Calculated properties

| compound | space group | system | method | remark | cell volume per atom [A^3/atom] | expt. |
|---|---|---|---|---|---|---|
| SrAl2PtPb | Fmm2 | - | SevenNet-0 (machine-learned potential) | - | 23.9 | - |
| Mg2ScAg | P4mm | - | DFT-PBEsol | - | 20.4 | - |
| ordered Hf0.25Zr0.75Cl2 | R3m | - | r²SCAN+D3(BJ) | - | 21.3 | - |
| Mg3TiIr4 | P4/mmm | - | BEEF-vdW | - | 15.1 | - |
| cubic BaSnO3 | Pm-3m | - | MS2 | - | 14.1 | volume = 13.87 Å³/atom (diffraction) |
| ZrSn2S4Se2 | P3m1 | -1.5% uniaxial strain parallel to [11-20] | HSE06+D3(BJ) | - | 22.3 | - |
| Tl7Sn3 | C2/m | - | DFT-PBEsol | - | 28.0 | - |
| AlB3N4 | P-4m2 | - | WC | - | 6.9 | - |
| NaGaTe2 | I4/mcm | - | rVV10 | - | 29.5 | - |
| In2AlN3 | Pm | - | HISS | - | 13.4 | - |
| Ag3Cu | I4/mmm | - | DFT-PBEsol | - | 15.4 | - |
| ordered Mo0.5W0.5O3 | Cmm2 | - | DFT-HSE06 | - | 13.9 | - |
| AlAsS3Se | P1 | - | DFT-r2SCAN | - | 25.3 | - |
| Cd3S2Se | Immm | pressurized to 1.5 GPa | DFT-PBEsol | - | 20.2 | - |
| HgMnSe2 | R3m | - | r²SCAN+rVV10 | not the ground state | 27.1 | - |
| BiNO2F6 | Cmmm | pressurized to 6 GPa | rVV10 | doubtful: it relaxed to a cell whose proportions differ from the given one's by over 8% | 12.1 | - |